DFT results

At the HSE12s level, A15 V3Sn ((111)-plane biaxial strain: -1.5%) shows a cell volume per atom of 15 A^3/atom. As measured, unstrained V3Sn (Pm-3n) has a volume of 15.35 Å³/atom (diffraction).

At the DFT (LDA) level, Zn2Pb2SSe2Te (Amm2) (remark: doubtful) shows an electron band mass of 0.30 mₑ.

At the GFN1-xTB (tight binding) level, W (Pm-3n) shows a B_0 of 274 GPa. Experiment gives W (Im-3m) a bulk modulus of 311 GPa (293 K).

At the hybrid DFT (HSE06) level, MgRh4CoGa2 (P4/mmm) (under +3.6% shear between [001] and [110]) shows a density of states within about 0.2 eV of the Fermi energy of 0.289 states/eV per atom, a DOS spin polarization near E_F of -13.21 % and a maximum spin magnetic moment on a single atom of 2.475 Bohr magnetons.

At the OFR2 level, MnAu2Ga (Fm-3m) shows a formation enthalpy of -0.1 eV/atom.

According to rev-vdW-DF2, Ge4SnS4Te (R3m) (remark: doubtful: the gap is so narrow that the bands may be inverted) has an electron band mass of 0.38 mₑ.

According to TM, Ta3Co5 (Cmmm) (uniaxial strain ε = -3.6% along [010]) has a theoretical band gap of 0.0 eV.

At the SevenNet-l3i5 (machine-learned potential) level, BaLaTi2O6 (P4/mmm) shows a formation enthalpy of -3.2 eV/atom.

At the DFT-PBEsol level, Ti2Au2AlIn (P-4m2) shows a cell volume per atom of 19 A^3/atom.

At the DFT-PBEsol level, Cd5ZnSSe5 (P3m1) ((0001) in-plane biaxial strain of -3%, no out-of-plane cell relaxation) shows a harmonic mean of the directional hole effective masses of 0.190 mₑ and an average in-plane stress (σ_xx + σ_yy)/2 (tensile > 0) of -4.006 GPa.

At the DFT-PBEsol level, Ga3Al5N7P (P3m1) shows a cell volume per atom of 12 A^3/atom.

According to DFT (r2SCAN), Zr5O8 (R-3m) has a density of states within about 0.4 eV of the Fermi energy of 0.228 states/eV per atom.

At the TASK level, HfTiSb (P-62m) shows a theoretical band gap of 0.0 eV.

At the r2SCAN+SOC level, bcc cobalt shows a magnetic moment per atom of 1.9 μB per atom. When it is measured, the saturation moment per atom is 1.41 μB (bcc).

According to DFT (r2SCAN), Cs2NiF5 (P4/mmm) has a formation enthalpy of -2.6 eV/atom.

According to HSE12s, AgCu3In3 (I4mm) (remark: doubtful: it relaxed to a cell whose proportions differ from the given one's by over 8%) has a density of states within about 0.2 eV of the Fermi energy of 0.330 states/eV per atom.